DFT results

LDA run on Rb2YScSe2S2 (space group P2/m) finished: V/N = 26 Å3/atom
MS0 run on HfTi₂Al₄ (space group I4/mmm) finished: V/N = 17 Å3/atom
PBEsol run on Ag2Cu3 (space group R-3m) finished: V/N = 15 Å3/atom
r²SCAN run on BaSi₂ (barium silicide) (space group P6/mmm) finished: V/N = 25 Å3/atom [expt.: volume = 26.87 Å³/atom (diffraction)]
PBEsol run on Pt₅Ni (space group P4/mmm) finished: V/N = 14 Å3/atom
LDA run on Cs2Rb3LiF6 (space group C2) finished: V/N = 20 Å3/atom
r²SCAN run on MgCd₂ZnTe₄ (space group Pmm2) finished: V/N = 33 Å3/atom
HSE06 run on chalcopyrite silver gallium disulfide (space group I-42d), +1.5% (110) biaxial strain finished: V/N = 22 Å3/atom [expt.: unstrained AgGaS2 (I-42d): volume = 21.15 Å³/atom (diffraction)]
r²SCAN run on CaO2 (space group C2/c), +3% uniaxial strain along [010] finished: V/N = 12 Å3/atom
HSE06+D3(BJ) run on Nb₂HgCl₆ (space group C2/m) finished: V/N = 23 Å3/atom
PBEsol run on Cd2Mg3S2Te3 (space group R3m) finished: V/N = 29 Å3/atom
r2SCAN+SOC run on BaCdGa (space group P63/mmc) finished: V/N = 31 Å3/atom
PBEsol run on C49 hafnium disilicide finished: V/N = 16 Å3/atom [expt.: volume = 16.23 Å³/atom (diffraction)]
r2SCAN+D3(BJ) run on In₃Ga₂P₂Sb₃ (space group C2), -0.8% (010) biaxial strain finished: V/N = 28 Å3/atom
PBEsol run on Lu₄N₂S₂Se (space group C2/m) finished: V/N = 20 Å3/atom
PET-MAD-S 1.6 (machine-learned potential) run on TaWGeSi₃ (space group P4mm), -1.6% (100) biaxial strain finished: V/N = 14 Å3/atom
HSE06 run on Pd₈Te (space group I4/mmm), +2% uniaxial deformation along [001] finished: V/N = 16 Å3/atom
r2SCAN+rVV10 run on MgSc₂HfO₆ (space group R3) finished: V/N = 11 Å3/atom
HSE06 run on PtNi₃ (space group R-3m) finished: V/N = 13 Å3/atom
HSE06 run on SnC₆Si (space group P3m1) finished: V/N = 9 Å3/atom
optPBE-vdW run on InGa₃Te₄I₄ (space group P1) finished: V/N = 39 Å3/atom
HSE06 run on Cs4Na2Li2TeSe3 (space group Fmm2), at 3 GPa finished: V/N = 30 Å3/atom
GFN1-xTB (tight binding) run on r-BN (space group R3m), at 3 GPa finished: V/N = 8 Å3/atom [expt.: BN (F-43m) at ambient pressure: volume = 5.91 Å³/atom (diffraction)]
r²SCAN run on tetragonal WO3 (space group P4/ncc), +1.5% uniaxial strain along [110] finished: V/N = 14 Å3/atom [expt.: unstrained WO3 (P4/ncc): volume = 13.74 Å³/atom (diffraction)]